First-principles data

Co2FeWP2 (No. 26), -3% biaxial strain in the (001) plane by DFT-PBE → calculated band gap 0.0 eV
HfTiC2 (R-3m), -2.25% biaxial strain in the (0001) plane, other dimensions held by DFT-r2SCAN → D(E) averaged from about 0.2 eV below to about 0.2 eV above EF 0.126 states/eV per atom, avg. in-plane stress (+ = tension) -15.66 GPa
CdYCsSe3 (No. 63), +1.2% shear strain between [010] and [001] by DFT-PBEsol → hole effective mass mh* harmonically averaged over directions 0.445 m₀, E_strain 0.098 meV per atom, shearing stress (τ) 0.089 GPa
NiCo3Si8 (No. 65) by revPBE → enthalpy of formation -0.4 eV per atom
Bi3Eu (No. 123), +0.75% biaxial strain in the (001) plane by DFT-PBEsol → crystallographic density Dx 10.81 g/cm^3, lattice strain perpendicular to the (001) planes -1.158 %
PtSe (No. 225), on the lattice of PdSe by PET-OMAD-S (machine-learned potential) → bulk modulus K 151 GPa
AlGa3As3Sb (No. 156), -1.2% biaxial strain in the (10-10) plane by DFT-PBEsol → E_strain 2.790 meV per atom, avg. in-plane stress (+ = tension) -1.540 GPa
FePd (No. 221) by MACE-MPA-0 (machine-learned potential) (remark: not the ground state) → enthalpy of formation 0.1 eV per atom
Al3Cu (No. 123) by EAM (force field) → bulk modulus K 95 GPa
Ga5AlP6 (Cm), +2% biaxial strain in the (001) plane, other dimensions held by GLLB-SC → electron effective mass 0.19 m₀
ZrHf (No. 187), -3% biaxial strain in the (0001) plane by PET-OMAD-S (machine-learned potential) → E_strain 19.10 meV per atom, avg. in-plane stress (+ = tension) -4.600 GPa
trigonal Se (P3121), +1% uniaxial strain along [11-20] by r2SCAN+D3(BJ) → V/N 27 Å³/atom [lab value: unstrained Se (P3121): volume 26.10 Å³/atom (diffraction)]
ZnLiN (No. 131) by PET-OMat-S (machine-learned potential) → total energy with respect to the F-43m-ordered phase 105.4 meV per atom
As2SiTeO8 (No. 6) by WC → calculated band gap 1.5 eV
Sn2ZrHfS8, 2D sheet by DFT-r2SCAN → IP 6.8 eV
HfSnO4 (P21/m), +0.5% biaxial strain in the (010) plane by DFT-PBEsol (remark: doubtful) → hole effective mass mh* harmonically averaged over directions 1.774 m₀